Calculations on YSc3AlInAs6 (space group Pmm2) with SevenNet-l3i5 (machine-learned potential) yield a K_0 of 75 GPa.

With PBEsol, we obtain for wurtzite GaN (space group P63mc) (-2% uniaxial strain along [0001]) (remark: without LO-TO splitting) a highest Γ-point phonon frequency of 695 1/cm. Measurements on unstrained GaN (P63mc) find a highest zone-centre phonon of 692 cm⁻¹ (300 K, inelastic x-ray scattering).

Calculations on γ-TiCu (space group P4/nmm, No. 129) with rev-vdW-DF2 yield a theoretical band gap of 0.00 eV.

Calculations on AgInI2 (space group I4/mcm, No. 140) with PBEsol yield a volume of 31.3 Å3/atom.